intermetallic LiSc₂Pt (space group No. 225) was studied in r2SCAN+rVV10, where its density of states within about 0.2 eV of the Fermi energy equals 0.744 states/eV per atom and its average Fermi velocity equals 2.268 10⁵ m/s.

Within DFT-PBEsol, a film with its surfaces parallel to the (001) planes of germanium(IV) oxide (about 9 Å thick) is found to have a computed lowest direct band-gap energy E_dir of 1.881 eV.

Within DFT-HSE06, YScIn₂N₄ (yttrium scandium indium nitride) (space group No. 6) is found to have a computed widest DOS gap near the Fermi level EF of 2.312 eV and a computed electronic gap between occupied and empty levels of 2.312 eV.

Within DFT-PBEsol, Cd₂SSe (space group No. 26) is found to have a cell volume per atom of 26.5 A^3/atom.

Within DFT-PBE, the (010) surface of GdScSi2 (space group Amm2) (8.3 Å film) is found to have a mean nearest-neighbour (NN) spacing of 2.639 Å, a vertical distance between the film's topmost and bottommost nuclei of 6.449 Å and a smallest interatomic separation of 2.382 Å.

Within DFT-PBE, the (101̄0) face of TiSiC₂ (space group No. 186) (13.8 Å film) is found to have a mean nearest-neighbour (NN) spacing of 1.897 Å, a vertical distance between the film's topmost and bottommost nuclei of 13.35 Å and a smallest interatomic separation of 1.798 Å.

Within DFT-r2SCAN, Ti₂N₂ClBr (space group No. 25) is found to have a computed widest DOS gap near the Fermi level EF of 0.874 eV and a computed electronic gap between occupied and empty levels of 0.874 eV.

The (100) face of In₂AlN₃ (indium aluminum nitride) (space group No. 36) (10.3 Å film) was studied in DFT (LDA), where its computed E_gap equals 0.83 eV.

The (112̄0) face of In₃P₂As (space group No. 156) (4.2 Å film) was studied in DFT-r2SCAN, where its valence band maximum below the vacuum level equals 5.51 eV.

The (111) face of elemental silicon (12.6 Å film, hydrogen-capped) was studied in DFT-r2SCAN, where its computed E_gap equals 1.22 eV. Experiment gives bulk Si (diamond cubic, Fd-3m) a band gap of 1.12 eV (300 K, absorptance spectroscopy with Tauc analysis).

The (112̄0) face of Al₂PSb (space group No. 160) (6.2 Å film) was studied in SCAN (remark: doubtful: it includes the strain energy of another functional's geometry), where its surface energy γ equals 0.77 J m-2.

Within PET-OMat-S (machine-learned potential), Ta₄AsP₃ (space group No. 8) is found to have a formation energy per atom of -0.82 eV atom⁻¹.

Nitrogen on the oxygen site (NO) in SrCu₂O₂ (strontium copper oxide) (space group No. 70) (1 in 12) was studied in PBE+U, where its net spin magnetic moment per cell equals 1 μ_B and its highest spin magnetic moment among all atomic sites equals 0.397 μ_B.

Within DFT-PBEsol, a film with its surfaces parallel to the (101) planes of cobalt distannide (about 8 Å thick, with Bi for the outermost Sn) is found to have a density of states within about 0.2 eV of the Fermi energy of 0.827 states/eV per atom.

A film with its surfaces parallel to the (100) planes of manganese aluminum germanide (about 8 Å thick, with Cr for the outermost Mn) was studied in RPBE, where its net spin moment equals 0.85 Bohr magnetons per atom.

Within DFT-PBE, TiSi2TaC4 (space group P3m1) is found to have an a of 3.210 Å and a c-axis lattice parameter of 10.92 Å.

wurtzite aluminum monophosphide was studied in DFT-r2SCAN (remark: doubtful: it includes the strain energy of another functional's geometry), where its formation energy per atom equals -0.75 eV atom⁻¹. Experimentally, AlP (cubic, F-43m) has a formation enthalpy of -164.4 kJ/mol (298 K).

Within rev-vdW-DF2, WMoSeTe₃ (space group No. 12) is found to have an a of 28.44 Å, a unit cell dimension b of 3.479 Å, a c-axis lattice parameter of 6.016 Å, a crystallographic density Dx of 8.443 g/cm³, a mean nearest-neighbour (NN) spacing of 2.640 Å and an angle between the a and c axes of the conventional cell of 101.4 degrees.

Within DFT-PBEsol, BeCo (space group Pm-3m) is found to have a density of states within about 0.4 eV of the Fermi energy of 0.883 states/eV per atom, a spin polarization near the Fermi level of -41.72 %, a highest spin magnetic moment among all atomic sites of 0.404 μ_B, a polarization-averaged intraband plasma energy of 7.183 eV and a bulk resistivity × MFP, directional mean of 4.726 10⁻¹⁶ Ω m².

A neutral antimony-on-indium antisite (SbIn) (site 4 of 4) in In₆SbAs₄P (space group No. 8) (36-atom cell, from the pure elements) was studied in DFT-r2SCAN (remark: doubtful: it includes the strain energy of another functional's geometry), where its ΔEf equals 1.93 eV.

Within PBE+U, cubic strontium titanium trioxide is found to have an isotropic aggregate VP of 8.018 km/s, a transverse sound velocity vt of the polycrystalline aggregate of 4.774 km/s and a Debye temperature derived from elastic moduli of 679.1 K. As measured, it has a longitudinal speed of sound of 8.03 km/s (perovskite, isotropic aggregate), a transverse speed of sound of 4.778 km/s (perovskite, cubic, 298 K, Hill average of single-crystal constants, ultrasonic pulse) and a Debye temperature of 689.6 K (perovskite, cubic, 298 K, from elastic constants, Hill average of single-crystal constants, ultrasonic pulse).

Cadmium on the silver site (CdAg) in intermetallic AgCuIn₄ (space group No. 97) (1 in 4) was studied in DFT-PBE, where its density of states within about 0.4 eV of the Fermi energy equals 0.358 states/eV per atom.

Zirconium on the indium site (ZrIn) in ScInAlN₃ (scandium indium aluminum nitride) (space group No. 156) (1 in 4) was studied in DFT-PBE (remark: doubtful), where its computed widest DOS gap near the Fermi level EF equals 1.476 eV.

A two-dimensional (2D) nanosheet of Ga₆Te₂SSe₃ was studied in DFT-r2SCAN (remark: doubtful: it includes the strain energy of another functional's geometry), where its mixing energy relative to isostructural Ga₂TeSe and Ga₂SSe sheets equals -10.01 meV atom⁻¹.